Simulation summary

At the SCAN level, cubic Ni in No. 225 (+1.6% uniaxial strain along [001], other dimensions held) shows a net magnetic moment of 0.75 μB per atom. Experimentally, unstrained Ni (Fm-3m) has a saturation moment per atom of 0.606 μB (at absolute zero).
According to PBE, rhombohedral zirconium molybdenum nitride ZrMoN2 in No. 166 (+1.5% uniaxial strain along [1-100]) has a lattice constant c of 14.96 Å, a density of 8.016 g/cm³, a mean distance to the nearest neighbour of 2.228 Å, a shortest distance from Zr to its first shell of neighbours of 2.237 Å, a longest distance from Zr to its first shell of neighbours of 2.251 Å and a mean transverse strain of -0.536 %.
At the PBE level, rhombohedral magnesium cadmium zinc oxide Mg2CdZn2O5 in No. 160 (+1.5% biaxial strain in the (10-10) plane) shows a volume of 13.3 Å³ per atom.
According to LAK, tetragonal barium ruthenium niobium oxide Ba2RuNbO6 in No. 123 (+3% uniaxial strain along [110]) has a net magnetic moment of 0.11 μB per atom.
At the PBEsol level, orthorhombic scandium tantalum magnesium arsenide ScTaMgAs in No. 59 shows a density of states within about 0.2 eV of the Fermi level of 0.704 states/eV per atom.
At the LAK level, orthorhombic Ni3GeSi in No. 63 shows a density of states within about 0.2 eV of the Fermi level of 0.401 states/eV per atom.
At the MACE-MPA-0 (machine-learned potential) level, rhombohedral gallium phosphide GaP in No. 166 shows a lowest optical phonon at the zone centre (negative if imaginary) of 77.24 cm⁻¹.
At the LAK level, hexagonal yttrium aluminum nitride YAlN2 in No. 187 (remark: doubtful) shows a hole mass (harmonic mean over directions) of 0.305 m_e.
According to PBE+D3(BJ), tetragonal Au2BrF in No. 109 has a hole mass (harmonic mean over directions) of 0.509 m_e, a shear modulus (Hill average) of 5.35 GPa, a Young's modulus (Hill average) of 14.95 GPa, an elastic constant C11 of 30.34 GPa and an elastic constant C12 of 12.74 GPa.
According to PET-OMat-S (machine-learned potential), rhombohedral HfSi4C5 in No. 160 has a formation energy of -0.15 eV per atom.
At the PBEsol level, tetragonal nickel silicide NiSi2 in No. 140 shows a volume of 12.2 Å³ per atom. As measured, NiSi2 (Fm-3m) has a volume of 13.17 Å³/atom (diffraction).
According to HSE06@PBE, BAl3As4 in Amm2 (Imm2 order) has a theoretical band gap of 1.16 eV.
According to PBEsol, monoclinic Li8SrCaB4O12 in No. 10 (remark: doubtful: it includes the strain energy of another functional's geometry) has a formation energy of -2.46 eV per atom.
According to SevenNet-l3i5 (machine-learned potential), spinel CuCr2Se4 has a volume of 20.1 Å³ per atom. As measured, it has a volume of 19.72 Å³/atom (293 K, diffraction).
According to non-SCC DFTB (tight binding), α-quartz SiO2 (+3% uniaxial strain along [0001], other dimensions held) has an energy relative to the unstrained cell of 2.306 meV/atom and a uniaxial stress, positive in tension of 1.997 GPa.
At the PBE level, Cd3Mn2Te5 in R-3m (spins ferromagnetic) shows a theoretical band gap of 0.00 eV.
At the PBE level, hexagonal La2O3 (-3% biaxial strain in the (11-20) plane) shows a mean electron effective mass of 1.35 electron masses.
At the LDA level, 1T-TiS2 in No. 164 (+2% biaxial strain in the (0001) plane) shows a volume of 17.8 Å³ per atom. In experiments on unstrained TiS2 (P-3m1), the volume is 18.96 Å³/atom (diffraction).
According to LAK, RuRhNi in I4mm has a density of states within about 0.2 eV of the Fermi level of 1.176 states/eV per atom and a mean Fermi velocity of 3.894 10⁵ m/s.
According to PBE, a sheet of TaOBrI (remark: doubtful) has a mean distance to the nearest neighbour of 2.345 Å and a mean distance from the Ta site to its first shell of neighbours of 1.945 Å.
According to PBEsol, orthorhombic yttrium scandium nitride Y2Sc5N7 in No. 71 (+1.5% shear strain between [010] and [001]) has a density of states within about 0.4 eV of the Fermi level of 0.042 states/eV per atom, an energy relative to the unstrained cell of 1.243 meV/atom and a shear stress of 2.194 GPa.
At the r²SCAN level, tetragonal tin zinc selenide Sn4ZnSe5 in No. 139 (at 3 GPa) (remark: doubtful) shows a density of states within about 0.2 eV of the Fermi level of 0.079 states/eV per atom.
At the PBE level, a two-dimensional crystal of As4Se3S3 (-1% uniaxial strain along a shortest lattice vector) (remark: doubtful) shows a hole mass (harmonic mean over directions) of 0.962 m_e.
According to SCAN, beta-Ag2Te in No. 14 (+1.6% biaxial strain in the (010) plane, other dimensions held) (remark: doubtful) has a density of states within about 0.4 eV of the Fermi level of 0.058 states/eV per atom.